trigonal MgPb2As2 [P-3m1, No. 164] by hybrid DFT (HSE06) → calculated band gap 0.00 eV
Li3ZnNCl2 [R3m] by hybrid DFT (HSE06) → calculated least direct gap 1.79 eV
rhombohedral TiTa6W [R3m, No. 160], pair: Ta Ti by a learned potential, in random cells that it relaxed and DFT didn't → ordering energy by a learned potential -5 meV per atom
monoclinic HgTiO3 [C2/m, No. 12] by r2SCAN+D4 → magnetic moment 0.00 μB per atom
LuMgPb [I4/mmm] by r2SCAN+rVV10 → highest plasma frequency of any direction 3.49 eV, difference between the highest and the lowest plasma frequency 1.20 eV
tetragonal YSbSe [P4/nmm, No. 129] by rev-vdW-DF2 → formation energy -1.39 eV per atom
orthorhombic CsLuBeTe3 [Cmcm, No. 63] by r2SCAN+rVV10 → formation energy -1.20 eV per atom
hexagonal CaNiAsH2 [P-6m2, No. 187] by phonons alone in PBEsol, at 300 K → mean free path of electrons at 300 K 9.3 nm
monoclinic BiCdSe2I [C2/m, No. 12] by hybrid DFT (HSE06) → calculated least direct gap 2.04 eV
orthorhombic LuHgSI [Pmmn, No. 59] by r2SCAN+D4 → calculated band gap 1.62 eV
TiBeB [P-6m2] by linear response in PBEsol → electron-phonon coupling λ 0.33
Ca2CdP2 [Cmc21] by DFT (r2SCAN) → volume 23.8 Å³ per atom; vs observed: volume 23.95 Å³/atom (296 K, diffraction)
monoclinic BiSbSe2I2 [P21/m, No. 11] by DFT (r2SCAN) → electronic permittivity 9.49
BiI2Cl [C2/m] by perturbation theory for the dielectric response (r2SCAN) → electronic permittivity behind the polarons 5.89
rhombohedral Nb5V8 [R3m, No. 160] by DFT-PBE → volume 15.5 Å³ per atom
tetragonal BaTl2Sb [P4/mmm, No. 123] by DFT-PBEsol → volume 31.3 Å³ per atom